DFT-PBEsol predicts that the AsCaHZn (11-20) surface [R-3m] (slab thickness = 6.1 Å) has a theoretical min. direct gap of 1.039 eV.

DFT-HSE06 gives the (010) surface of Cu2SiS3 [Fdd2] (16.5 Å film) a theoretical min. direct gap of 2.402 eV. Experiment gives bulk Cu2SiS3 (Cc) a band gap of 2.56 eV (powder).

DFT-HSE06 predicts that the CaCl2-type O2Pt (110) surface (slab thickness = 6.4 Å) has a theoretical min. direct gap of 0.746 eV.

HSEsol gives the (010) surface of MgHg2Se3 [Imm2] (12.9 Å film) a theoretical min. direct gap of 1.551 eV.